{"formula": "Al2CO", "sg": "I-42d", "xc": "B3LYP", "calculated direct gap Eg,dir [eV]": 3.914}
{"formula": "KLuSe2", "sg": "P-3m1, #164", "case": "+2% biaxial strain in the (10-10) plane", "xc": "r²SCAN", "calculated direct gap Eg,dir [eV]": 2.761}
{"formula": "CdZn3S4", "sg": "Amm2, #38", "xc": "GW (G₀W₀@r²SCAN)", "calculated direct gap Eg,dir [eV]": 3.186, "experiment": "Cd0.25Zn0.75S (alloy, P63mc): band gap 3.2 eV (film, optical absorption)"}
{"formula": "rock-salt AgCl", "sg": "Fm-3m", "case": "-1.6% uniaxial strain along [111]", "xc": "r²SCAN", "calculated direct gap Eg,dir [eV]": 3.575, "experiment": "unstrained AgCl (Fm-3m): smallest direct gap 5.1 eV (roughly, at an unstated temperature, from the absorption edge)"}